First-principles data

Q: What does DFT-PBE give for inverse perovskite Sr₃SnO?
A: The Voigt–Reuss–Hill shear modulus is 35.51 GPa, the isotropic Young's modulus in the Voigt–Reuss–Hill (VRH) scheme is 83.94 GPa, the elastic stiffness coefficient c11 is 86.03 GPa, the elastic stiffness coefficient c12 is 22.97 GPa, the elastic stiffness coefficient c44 is 38.43 GPa and the VRH Poisson's ratio is 0.182.

Q: What does DFT-PBE give for HfW₂CN₂ in P3m1 (at a pressure of 2 GPa)?
A: The theoretical E_gap is 0.00 eV.

Task: estimate the DFT-PBE result for LiPbAlAs2 in Pmmm.
Answer: density of states within about 0.2 eV of the Fermi energy 0.463 states/eV per atom

Q: What does PET-MAD-S 1.6 (machine-learned potential) give for YAg₂ScH₈ in I4̄ (remark: without LO-TO splitting)?
A: The highest phonon wavenumber at q = 0 (without LO–TO splitting) is 1347 cm^-1.

Task: estimate the GW (G₀W₀@LDA) result for ScAl2N3 in P3m1.
Answer: theoretical direct band gap 4.237 eV

Q: What does DFT-PBE give for MgZnO2 in Cm?
A: The cell parameter a is 11.87 Å, the b-axis lattice constant is 3.301 Å, the lattice parameter c is 7.744 Å, the density ρ is 4.119 g/cm³, the average distance from each atom to its closest neighbor is 1.990 Å and the β (conventional cell) is 104.1 degrees.

Task: estimate the SCAN result for TiVO4 in Imm2.
Answer: theoretical E_gap 0.00 eV

Task: estimate the PET-MAD-S 1.6 (machine-learned potential) result for ZrPdSn in F4̄3m.
Answer: aggregate compressional wave velocity VP 4.933 km/s, isotropic aggregate VS 2.660 km/s and elastic-constant Debye temperature TD 318.5 K

Q: What does DFT (LDA) give for Ba₂TiVS₆ in P3̄m1 (under biaxial strain of +0.75% in the (112̄0) plane)?
A: The cell parameter a is 6.603 Å, the lattice parameter c is 5.548 Å, the density ρ is 4.513 g/cm³, the average distance from each atom to its closest neighbor is 2.534 Å, the min. Ti–1NN distance is 2.390 Å and the longest Ti bond length in the first coordination shell is 2.395 Å.

Q: What does DFT (LDA) give for Chevrel-type LuMo₆S₈ (under biaxial strain of -1.2% in the (0001) plane)?
A: The cell parameter a is 8.783 Å, the lattice parameter c is 11.22 Å, the density ρ is 6.693 g/cm³, the average distance from each atom to its closest neighbor is 2.408 Å, the min. S–1NN distance is 2.382 Å and the longest S bond length in the first coordination shell is 2.657 Å.
In the lab, unstrained LuMo6S8 (rhombohedral, R-3) shows a = 9.08, c = 11.15 Å (hexagonal axes).

Q: What does HSE06@PBE give for YInGa₂O₆ in P3̄m1 (under biaxial strain of +1.5% in the (0001) plane)?
A: The theoretical direct band gap is 3.658 eV.

Task: estimate the DFT-PBE result for a sheet of V2O2ClBr.
Answer: cell parameter a 3.402 Å, b-axis lattice constant 3.796 Å, average distance from each atom to its closest neighbor 2.130 Å, thickness d from the bottommost to the topmost atom 5.322 Å, min. V–1NN distance 1.966 Å and longest V bond length in the first coordination shell 2.381 Å

Task: estimate the DFT-PBEsol result for BiScO₃ in P3m1.
Answer: cell parameter a 3.565 Å, lattice parameter c 5.967 Å, density ρ 7.636 g/cm³, average distance from each atom to its closest neighbor 2.212 Å and shortest distance between bismuth and a neighbouring atom 2.270 Å

Task: estimate the DFT-PBE result for TiNbCu₄Al₂ in Pmm2.
Answer: density of states within about 0.2 eV of the Fermi energy 0.729 states/eV per atom

Q: What does EAM (force field) give for Ta5W3 in Im-3m?
A: The lowest optical phonon frequency at Γ (imaginary shown as negative) is 84.37 cm^-1.

Q: What does DFT-PBE give for a 2D sheet of CrTe₂ (uniaxial ε = -1.6% along the shortest lattice translation)?
A: The density of states within about 0.2 eV of the Fermi energy is 0.577 states/eV per atom, the spin polarisation in the vicinity of the Fermi level is 66.60 % and the max. atomic spin moment ms is 2.688 Bohr magnetons.

Task: estimate the PBE+D3(BJ) result for ordered W₀.₅Mo₀.₅Se₂ in P6̄m2 (-0.75% axial strain in the [0001] direction).
Answer: cell parameter a 3.281 Å, lattice parameter c 12.66 Å, density ρ 8.379 g/cm³, average distance from each atom to its closest neighbor 2.531 Å, min. Mo–1NN distance 2.527 Å and longest Mo bond length in the first coordination shell 2.527 Å

Q: What does DFT-PBE give for MgSnAs2 in R3m?
A: The volume is 28.7 Å³ per atom.

Q: What does MACE-MPA-0 (machine-learned potential) give for Ba₃TaTi₂O₉ in P4/mmm (under uniaxial strain of +2% in the [110] direction, other dimensions fixed)?
A: The strain energy is 4.825 meV/atom and the tension-positive uniaxial stress is 5.562 GPa.

Q: What does DFT-PBEsol give for Si in C2/m (+1.2% axial strain in the [100] direction) (remark: without LO-TO splitting)?
A: The highest phonon wavenumber at q = 0 (without LO–TO splitting) is 530 cm^-1.
When unstrained Si (Fd-3m) is measured, the highest zone-centre phonon is 520 cm⁻¹ (Raman scattering).

Task: estimate the DFT-PBE result for CuCr2S4 in P2/m.
Answer: density ρ 4.208 g/cm³, average distance from each atom to its closest neighbor 2.391 Å, cell parameter a 5.687 Å, b-axis lattice constant 3.472 Å, lattice parameter c 5.918 Å and β (conventional cell) 92.61 degrees

Q: What does EAM (force field) give for Au in Fm-3m?
A: The Voigt–Reuss–Hill shear modulus is 27.59 GPa, the isotropic Young's modulus in the Voigt–Reuss–Hill (VRH) scheme is 78.45 GPa, the elastic stiffness coefficient c11 is 186.7 GPa, the elastic stiffness coefficient c12 is 157.7 GPa, the elastic stiffness coefficient c44 is 42.29 GPa and the VRH Poisson's ratio is 0.422.
In the lab, Au (Fm-3m) shows a shear modulus of 28.5 GPa (polycrystal, hard drawn), a Young's modulus of 74.5 GPa (fcc), a C11 of 196 GPa (single crystal), a C12 of 162 GPa (cubic, 298 K), a C44 of 42.4 GPa (fcc, single crystal, 300 K) and a Poisson's ratio of 0.42.

Task: estimate the DFT-PBE result for ordered PbS₀.₄Se₀.₂Te₀.₄ in I4mm.
Answer: cell parameter a 4.437 Å, lattice parameter c 32.36 Å, density ρ 7.476 g/cm³ and average distance from each atom to its closest neighbor 2.949 Å

Q: What does DFT-PBE give for Ga₅C₃N in P6₃mc (constrained to the Al₅C₃N lattice)?
A: The conduction-band effective mass is 0.28 m0.

Task: estimate the DFT-PBE result for Ca₂CoAg in P4/mmm (remark: doubtful: the run may have ended in a false, metastable or unconverged electronic or spin state).
Answer: net magnetic moment μ 0.00 μ_B/atom

Task: estimate the MACE-MPA-0 (machine-learned potential) result for a 2D sheet of ordered SnS₁.₂₅Te₀.₅Se₀.₂₅ (+0.5% equibiaxial in-plane strain).
Answer: strain energy 0.482 meV/atom and average in-plane stress (tensile positive) 0.360 N/m

Task: estimate the DFT (LDA) result for litharge (PbO) (under biaxial strain of +2.25% in the (001) plane).
Answer: lowest optical phonon frequency at Γ (imaginary shown as negative) 84.51 cm^-1

Task: estimate the SevenNet-l3i5 (machine-learned potential) result for ZnNiB in Pmn2₁.
Answer: Voigt–Reuss–Hill shear modulus 50.63 GPa, isotropic Young's modulus in the Voigt–Reuss–Hill (VRH) scheme 139.1 GPa, VRH Poisson's ratio 0.374, aggregate compressional wave velocity VP 6.062 km/s, isotropic aggregate VS 2.719 km/s and elastic-constant Debye temperature TD 411.8 K

Q: What does DFT-PBEsol give for SrSnMoO₆ in P312 (constrained to the CaSnMoO₆ lattice)?
A: The theoretical direct band gap is 2.090 eV.

Q: What does RPBE give for TiSiO₄ in C2 (under biaxial strain of +2% in the (001) plane)?
A: The theoretical E_gap is 3.79 eV.

Task: estimate the PET-OMAD-S (machine-learned potential) result for TiSiC₂ in P3m1.
Answer: formation enthalpy -0.14 eV/atom

Task: estimate the GW (G₀W₀@PBEsol) result for GeSb₂S₄ in R3m (remark: doubtful: the step to a band edge, which was taken from another method's bands, may not hold here).
Answer: theoretical direct band gap 0.288 eV